DFT results

HSE06 gives Pd6Cu2B (Fm-3m) a computed E_gap of 0.0 eV.
r2SCAN gives monoclinic SrAl2O4 (under biaxial strain of -1.5% in the (010) plane) a computed E_gap of 5.0 eV. When unstrained SrAl2O4 (P21) is measured, the band gap is 6.5 eV.
rev-vdW-DF2 gives Sr2MgI6 (C2/m) a computed E_gap of 3.1 eV.
PBEsol gives NaCuZrSe3 (Cmcm, #63) (remark: doubtful: the gap is so narrow that the bands may be crossed or inverted) a computed E_gap of 0.1 eV. When NaCuZrSe3 (Pnma) is measured, the optical gap is 1.0 eV (at an unstated temperature, by diffuse reflectance, on a powder).
GW (G0W0 from HSE06) predicts that Li2SrGeSe4 (I-42m, #121) has a computed E_gap of 2.9 eV.
LDA gives Pb5SnS5Te (P3m1, #156) (under biaxial strain of -1% in the (0001) plane) a computed E_gap of 0.0 eV.
r2SCAN predicts that HfCo8 (I4/mmm, #139) (ISPIN = 1) has a computed E_gap of 0.0 eV.
M08-SO predicts that palmierite-type Ba3Nb2O8 (at p = 1.5 GPa) has a computed E_gap of 8.3 eV.
PBEsol predicts that Ti2Nb3Ru5 (P4/mmm, #123) (+3% [001]/[110] shear strain) has a computed E_gap of 0.0 eV.
PBEsol gives Hf2Zr2CN3 (P3m1, #156) a computed E_gap of 0.0 eV.
PBEsol gives ZrCu6Al (P4/mmm, #123) a computed E_gap of 0.0 eV.
MS0 predicts that dhcp Co has a computed E_gap of 0.0 eV. Experimentally, Co (A1, Fm-3m) has a band gap of 0 eV (metallic, no gap).
HSE06 gives UWB4 (Cmmm, #65) (under biaxial strain of +2% in the (001) plane) a computed E_gap of 0.0 eV.
SCAN gives KBiCl6 (R-3m, #166) a computed E_gap of 0.9 eV.
r2SCAN predicts that WAl8 (I4/mmm) (-1% biaxial strain in the (001) plane) has a computed E_gap of 0.0 eV.
HSE06 gives La4Al2O (I4/mmm, #139) (in the La4In2O lattice) a computed E_gap of 0.0 eV.
HSE06 predicts that Lu3TiO (Pm-3m) has a computed E_gap of 0.0 eV.
PBEsol predicts that Cr6WSi (Pm-3) has a computed E_gap of 0.0 eV.
PBEsol predicts that CrFe2Co (I-4m2, #119) (in the CrFe2Rh lattice) (remark: doubtful) has a computed E_gap of 0.0 eV.
r2SCAN+rVV10 gives V2MoS4Se2 (P-6m2, #187) a computed E_gap of 0.0 eV.
HSE06 gives Pt5CuSi (P4/mmm, #123) a computed E_gap of 0.0 eV.
HSE06 predicts that Mn2Fe2Co3 (Cm) has a computed E_gap of 0.0 eV.
HSE06 gives WTiSi2C4 (P3m1, #156) (ordered P3m1 structure with 20% unlike-atom pairs) a computed E_gap of 0.0 eV.
HSE06+D3(BJ) predicts that C9H9ClO3 (P2_1, #4) has a computed E_gap of 4.3 eV.
rev-vdW-DF2 predicts that montroydite (HgO) (Pnma) (-1.5% uniaxial strain along [100]) has a computed E_gap of 1.1 eV. Measurements on unstrained HgO (Pnma) find a band gap of 2.19 eV (powder, photoconductivity).
optB86b-vdW predicts that Nb2Sn2S7Se (P3m1, #156) has a computed E_gap of 0.0 eV.
PBEsol predicts that MoWSi2C4 (P3m1, #156) has a computed E_gap of 0.0 eV.
PBEsol gives a freestanding sheet of HfZrTaS6 (ε_biax = +2.4% in plane) a computed E_gap of 0.0 eV.
DD-PBE0 predicts that InAl11O17 (P6_3/mmc, #194) (under biaxial strain of +2% in the (10-10) plane) has a computed E_gap of 6.0 eV.
HISS+SOC gives RbNaAg2Se2 (C2/m, #12) a computed E_gap of 3.0 eV.
HSE06 gives Ag2MgSiO4 (I-4, #82) (in the Ag2CdSiO4 lattice) a computed E_gap of 2.3 eV.
r2SCAN+rVV10 gives Sr2Ag2PSb (P-6m2, #187) (at p = 2 GPa) (remark: doubtful: the gap is so narrow that the bands may be crossed or inverted) a computed E_gap of 0.0 eV.